- ordered GeS0.5Te0.5(11-20) slab (R3m), t_film = 4.0 Å: DFT-LDA electron affinity 4.10 eV
- NbS4Sb (P2/m): PBE+D3(BJ) volume 21.4 Å³/atom
- ZB gallium(III) arsenide(110) slab, t_film = 8.2 Å: HSE06@PBE theoretical smallest direct gap 1.780 eV [expt.: bulk GaAs (F-43m): band gap 1.35 eV (direct)]
- ordered Hf0.25Zr0.75O2(010) slab (Immm), t_film = 6.9 Å: r2SCAN meta-GGA electron affinity 3.27 eV
- ordered NiSi0.5Ge0.5(010) slab (Pmc21), t_film = 11.3 Å: DFT (PBEsol) surface energy 2.27 J/m2
- GeMoSi(010) slab (P21/m), t_film = 6.8 Å: DFT (PBEsol) (remark: doubtful: it includes the strain energy of another functional's geometry) surface energy 2.23 J/m2
- CoNi3Si8 (Cmmm), point defect V(Ni) (q = 0) (site 2 of 2), supercell size: 24 atoms, reference: pure elements: WC (remark: doubtful: it includes the strain energy of another functional's geometry) formation energy 2.67 eV
- MgO (Fm-3m): r2SCAN meta-GGA volume 9.3 Å³/atom [expt.: volume 9.44 Å³/atom (diffraction)]
- Fe2PCl (P4mm): r2SCAN+rVV10 (remark: doubtful) formation energy 0.12 eV/atom
- Ru2CoNi (Pmmm), (110) surface, 8.4 Å film: DFT (PBEsol) work function 5.24 eV
- ordered SnS0.25Se1.75 (Pm), point defect I(Se) (site 4 of 7), 1 out of 14: DFT-LDA (remark: doubtful: it includes the strain energy of another functional's geometry) substitution energy -0.40 eV
- HfZrO4 (I41/a), neutral Zr-on-Hf antisite, 24-atom cell, from the pure elements: SevenNet-l3i5+D3(BJ) (machine-learned potential) formation energy 0.61 eV
- LaNbO8Si2(100) slab (I-4m2), t_film = 3.5 Å: PBE0@PBE ionization potential 8.30 eV
- BeCd2SSe2 (Imm2): DFT (PBE) (remark: without LO-TO splitting) highest zone-center phonon 468 cm-1
- Ga2KZn2 (P4/nmm): DFT (PBE) density of states within about 0.2 eV of the Fermi level 0.455 states/eV per atom
- HfO2 (hafnium dioxide) (P42/nmc), (100) facet, t_film = 7.2 Å: DFT-LDA electron affinity 2.52 eV [expt.: HfO2 (phase not stated): electron affinity 2.5 eV]